tetragonal spinel NiCr2O4: theory against experiment

Bulk modulus: calculated: r2SCAN+U 192 GPa | measured: 183 GPa (powder, 300 K, synchrotron XRD in helium-loaded diamond-anvil cell)
Net moment: calculated: PBE+U 0.571 μB/atom; r2SCAN+U 0.143 μB/atom | measured: 0.0429 μB/atom; 0.04286 μB (saturation moment per atom, distorted spinel, powder, magnetization)
Volume: calculated: PBE+U 10.68 Å³/atom; r2SCAN+U 10.32 Å³/atom | measured: 10.22 Å³/atom (200 K, diffraction); 10.07 Å³/atom (diffraction)
Lattice constant c: calculated: PBEsol 8.211 Å | measured: 8.454 Å (tetragonally distorted spinel)
Lattice constant a: calculated: PBEsol 5.812 Å | measured: 5.81 Å (200 K, diffraction); 5.834 Å (polycrystal, X-ray diffraction)